Computed values

Q: What does r²SCAN give for Ti$_3$GeO$_8$ (No. 65)?
A: The theoretical band gap is 2.0 eV.

Task: estimate the HSE result for Ba$_7$Ti$_2$Nb$_4$O$_{21}$ (No. 166).
Answer: theoretical band gap 4.0 eV

Task: estimate the DD-r2SCANH with spin-orbit coupling result for NaBiO3 (Pnma).
Answer: theoretical band gap 1.9 eV
As measured, NaBiO3 (R-3) has a band gap of 2.62 eV.

Task: estimate the r²SCAN result for Cs2SiAs2 (Ibam).
Answer: theoretical band gap 1.4 eV

Q: What does HSE give for Sb1 Si1 Te3 (R-3)?
A: The theoretical band gap is 1.1 eV.
In the lab, it shows a band gap of 0.6 eV (powder, optical absorption edge).

Task: estimate the an optimally tuned hybrid with spin-orbit coupling result for ZrO$_2$ (No. 29).
Answer: theoretical band gap 6.0 eV
Experiment gives ZrO2 (P21/c) a band gap of 5.5 eV.

Q: What does HSE give for CuCd$_2$InS$_4$ (No. 121)?
A: The theoretical band gap is 1.5 eV.

Task: estimate the DD-RSH-CAM with spin-orbit coupling result for Na$_4$WO$_5$ (No. 2).
Answer: theoretical band gap 7.0 eV

Q: What does PBE0 give for perovskite CaPbO$_3$?
A: The theoretical band gap is 2.5 eV.

Task: estimate the G0W0 with spin-orbit coupling result for zinc blende GeSi (No. 216).
Answer: theoretical band gap 1.2 eV
Measurements on Si0.5Ge0.5 (alloy, amorphous) find an optical gap of 1.45 eV (film, hydrogenated a-Si,Ge:H, about 50 at.% Ge, glow discharge, Tauc plot).

Q: What does HSE give for Ag$_2$GeTeS$_2$ (No. 44)?
A: The theoretical band gap is 1.0 eV.

Q: What does HSE give for SnGeO4 (Cmmm)?
A: The theoretical band gap is 3.0 eV.

Task: estimate the r²SCAN result for ScNi$_4$Si$_2$ (No. 136).
Answer: theoretical band gap 0.0 eV

Q: What does HSE give for CsCu3TiSe4 (P21/m)?
A: The theoretical band gap is 2.2 eV.

Q: What does HSE give for Ag2MgMnO4 (P2/m)?
A: The theoretical band gap is 1.7 eV.

Q: What does DD-r2SCANH with spin-orbit coupling give for Ba$_4$CaTi$_5$O$_{15}$ (No. 123)?
A: The theoretical band gap is 3.5 eV.